First-principles data

formula	symmetry	system	measured	functional	remark	theoretical band gap [eV]
HfNbCSn	P-6m2, #187	in the unit cell of VNbCSn	-	HSE	-	0.00
Pb7Si	R3m	-	-	HSE	-	0.00
Sn2Au2InAg	R3m, #160	-	-	HSEsol	-	0.00
SrCa2Cd3Se6	C2	-	-	HSE	-	2.09
Zn4N	Pm-3m, #221	-	-	HSE	-	0.00
Mg4SSe2Te	P-4m2, #115	-	-	WC	-	1.83
AuSr2O2Br	R-3m, #166	-	-	HSE	-	3.77
AlMgZr2	Cmmm, #65	in the unit cell of Zr2ZnAl	-	HSE	-	0.00
InGaSe2	R3m	-	-	HSE	-	0.00
AlAgSe2	P-4m2, #115	-	AlAgSe2 (chalcopyrite, I-42d): band gap = 2.55 eV	WC	-	0.67
ZrCuSi	P-6m2	-	-	HSE	-	0.00
Na2KAs	Immm, #71	-	-	HSEsol	-	1.17
Mo2ZrO8	C2/m, #12	[100]–[010] shear strain: +2.25%	-	r2SCAN+rVV10	-	3.31
PtLi2K2O4	C2/m, #12	-	-	r2SCAN+D3(BJ)-ATM	-	1.68
Cu6Zn2MgBa3	C2/m, #12	-	-	HSEsol	-	0.00
chalcopyrite AlCuTe2	-	under an applied pressure of 1.5 GPa	AlCuTe2 (I-42d) at ambient pressure: band gap = 2.06 eV	HSE	-	2.21
RbAsCl3F	P1, #1	-	-	r2SCAN0	-	5.62
ZrMgBaSe4	P4/nbm, #125	-	-	r2SCAN+SOC	-	2.66
CaClI	C2/m, #12	under an applied pressure of 1.5 GPa	-	PBE0	-	6.14
AlInSc4	P-6m2, #187	[0001]–[1-100] shear strain: +3%	-	GGA-PBEsol	-	0.00
PuCl3	P63/m	+1.5% biaxial strain in the (0001) plane	-	r²SCAN	doubtful	0.00
Zn3AgRh2	P4/mmm, #123	-	-	HSE	-	0.00
IrMo	P4/mmm, #123	-	IrMo (Pmma): band gap = 0 eV (a metal, no gap)	HISS	-	0.00
Al4CdRu3	Pmmm, #47	-	-	HSE	-	0.00
PbC2Si5	Cm, #8	-	-	HISS	-	0.00
In4SiGeS2Te4	Amm2, #38	under an applied pressure of 0.5 GPa	-	HSE	-	0.00
Be2MgSeS2	Cc, #9	-2.4% strain applied along the [001] axis	-	HSE	-	3.56
Sn2AlGaFe4	Pmmm, #47	-	-	PBEsol+SOC	-	0.00
Si3GeS6Se2	P1	-	-	rVV10	doubtful: it relaxed to a cell whose proportions differ from the given one's by over 8%	1.61
ZnMgSe2	R-3m, #166	biaxial ε_∥ = +2%, (0001) plane	-	r2SCANh	-	1.34
La2GaAl2Ge	P-6m2	+1% biaxial strain in the (0001) plane	-	mBEEF	-	0.00
Ni2YGeP	I4mm, #107	-	-	HSE	-	0.00